Ba6 Ge1 N2 Te1 (space group P-6m2) ((0001) biaxial strain, ε = +0.5%) was studied in PET-MAD-S 1.6 (machine-learned potential), where its mean atomic volume equals 33 Å^3/atom. Within GGA-PBE, PbCdTe2 (space group P3m1) is found to have a mean atomic volume of 42 Å^3/atom. Ni2PCl (space group P3m1) was studied in PET-OMat-S (machine-learned potential), where its mean atomic volume equals 16 Å^3/atom. Within GGA-PBEsol, Al1 La2 O6 Sc1 (space group R-3) ((0001) biaxial strain, ε = -1%) is found to have a mean atomic volume of 12 Å^3/atom. Within PET-OMAD-S (machine-learned potential), Co1 Si1 V1 (space group Pnma) ((001) biaxial strain, ε = +1.5%) is found to have a mean atomic volume of 12 Å^3/atom. Experiment gives unstrained Co1 Si1 V1 (Pnma) a volume of 12.23 Å³/atom (293 K, diffraction). Ga1 In1 O6 Zn3 (space group R3m) ((0001) biaxial strain, ε = +2.4%) was studied in MACE-MPA-0+D3(BJ) (machine-learned potential), where its mean atomic volume equals 12 Å^3/atom. Within PET-OMat-S (machine-learned potential), TaNb2P3 (space group P-6m2) is found to have a mean atomic volume of 16 Å^3/atom. Cu1 H3 K1 (space group I4/mcm) was studied in WC, where its mean atomic volume equals 11 Å^3/atom. Al1 As2 B1 (space group P3m1) was studied in GGA-PBE, where its mean atomic volume equals 19 Å^3/atom. Ag1 Au2 Sn1 (space group P-6m2) ((0001) biaxial strain, ε = +0.8%) was studied in SevenNet-l3i5 (machine-learned potential), where its mean atomic volume equals 23 Å^3/atom. Within PET-OMat-S (machine-learned potential), Ba3 C1 (space group P63/mcm) ((0001) biaxial strain, ε = -1%) is found to have a mean atomic volume of 47 Å^3/atom. O5 Sb1 Ta1 (space group I4mm) (at a pressure of 1.5 GPa) was studied in PET-OMat-S (machine-learned potential), where its mean atomic volume equals 19 Å^3/atom.